Computed values

At the vdW-DF-cx level, a freestanding sheet of HfSe<sub>4</sub>Ta [P2/m, monoclinic] (1-layer slab) shows an average DOS within approximately ±0.2 eV of the Fermi level of 0.378 states/eV per atom. At the DFT (PBE) level, GeLiTl [P6<sub>3</sub>mc, hexagonal] shows an average DOS within approximately ±0.2 eV of the Fermi level of 0.173 states/eV per atom. According to DFT (r2SCAN), the (001) facet of Ge<sub>4</sub>NbSi<sub>2</sub>Ta<sub>2</sub> [C222, orthorhombic] (film thickness 6.7 Å) has an average DOS within approximately ±0.2 eV of the Fermi level of 0.915 states/eV per atom. In the lab, Co (cubic close-packed (fcc), nanocrystalline, Fm-3m) shows an ordered moment of 1.8 μB (film, 21.6 nm, for Co, 300 K, SQUID magnetometry). According to DFT (PBE), Co [Fm-3m] has an average DOS within approximately ±0.2 eV of the Fermi level of 1.191 states/eV per atom, a mean magnitude of the group velocity on the Fermi surface of 3.681 10⁵ m/s, a spin polarisation in the vicinity of the Fermi level of -74.42 % and a largest atomic spin magnetic moment of 1.677 μ_B. According to DFT (PBE), ordered Ta<sub>0.5</sub>Nb<sub>0.5</sub>N [P-6m2, hexagonal] has an average DOS within approximately ±0.2 eV of the Fermi level of 0.185 states/eV per atom and a mean magnitude of the group velocity on the Fermi surface of 4.643 10⁵ m/s. At the DFT (PBEsol) level, CGe<sub>4</sub>Si<sub>5</sub> [R3m, rhombohedral] shows an average DOS within approximately ±0.2 eV of the Fermi level of 0.099 states/eV per atom. According to DFT (PBE), the (010) surface of ZrNiSi2 [Pmn21] (17.2 Å film) has an average DOS within approximately ±0.2 eV of the Fermi level of 0.448 states/eV per atom. According to DFT (PBEsol), the (110) facet of δ′-dititanium nitride (film thickness 7.3 Å) has an average DOS within approximately ±0.2 eV of the Fermi level of 0.889 states/eV per atom.